DFT results

At the PET-MAD-S 1.6+D3(BJ) (machine-learned potential) level, Al<sub>3</sub>Ga<sub>5</sub>Te<sub>8</sub> [No. 156] (remark: without LO-TO splitting) shows a top optical phonon of 393 cm⁻¹.
Experimentally, unstrained TiNiSn (F-43m) has a highest zone-centre phonon of 255 cm⁻¹ (Raman spectroscopy). According to SevenNet-0+D3(BJ) (machine-learned potential), half-Heusler TiNiSn [F-43m] (+1.5% biaxial strain in the (001) plane) (remark: without LO-TO splitting) has a top optical phonon of 216 cm⁻¹.